Calculated properties

tetragonal Cu2FeGaTe4 (I-4) by HSE06 hybrid DFT → computed band gap 0.6 eV
orthorhombic perovskite barium zirconium trisulfide by HSE06 hybrid DFT → computed band gap 1.8 eV [measured: band gap = 1.83 eV (distorted perovskite, powder, diffuse reflectance and transmittance)]
trigonal Ra3Au (P-3m1) by r2SCAN meta-GGA → computed band gap 0.0 eV
MgIn2SnP4 (I-4) by HSE06 hybrid DFT → computed band gap 1.6 eV
trigonal Li7F (P-3m1) by r2SCAN+rVV10 → computed band gap 0.0 eV
wurtzite zinc(II) sulfide (P6_3mc) by r2SCAN+rVV10 → computed band gap 2.8 eV [measured: band gap = 3.91 eV (2H, 2 K, gap at Gamma)]
monoclinic calcium dioxide (C2/c) by HSE06 hybrid DFT → computed band gap 5.3 eV
tetragonal KZnSb (P4/nmm) by HSE06 hybrid DFT → computed band gap 0.0 eV
orthorhombic Y3Tl5 (Cmcm) by r2SCAN+rVV10 → computed band gap 0.0 eV
Tl4WMoO8 (P1) by HSE06 hybrid DFT → computed band gap 4.0 eV
tetragonal Ni4Pt2GaTe2 (I4mm) by r2SCAN meta-GGA → computed band gap 0.0 eV
cubic K2LiYF6 (Fm-3m) by HSE06 hybrid DFT → computed band gap 9.0 eV
monoclinic diphosphorus trisulfide (C2) by HSE06 hybrid DFT → computed band gap 2.7 eV
CsSn2 (P-3m1) by DFT (PBEsol) → computed band gap 0.0 eV
monoclinic SbS3F5 (C2) by HSE06 hybrid DFT → computed band gap 1.3 eV
tetragonal Re3BeAlSi4 (P4/nmm) by r2SCAN meta-GGA → computed band gap 0.0 eV
tetragonal Hg2GeSe4 (I-4) by HSE06 hybrid DFT → computed band gap 1.2 eV [measured: band gap = 1.17 eV (powder, UV-vis diffuse reflectance)]
orthorhombic LiGeBr3 (Pna2_1) by HSE06 hybrid DFT → computed band gap 4.2 eV
RbBF4 (P213), no spin by r2SCAN meta-GGA → computed band gap 8.5 eV
rhombohedral NaCa2ReO6 (R-3) by HSE06 hybrid DFT → computed band gap 3.7 eV
orthorhombic Mg2InO2(BO3) (Pbam) by G0W0 with spin-orbit coupling → computed band gap 6.2 eV
orthorhombic ScSeCl (Pmmn) by HSE06 hybrid DFT → computed band gap 2.3 eV
monoclinic CsTl7(TeO3)4 (Pc) by G0W0 with spin-orbit coupling → computed band gap 3.4 eV
trigonal Mo2In9S4 (P-3m1) by r2SCAN+rVV10 → computed band gap 0.0 eV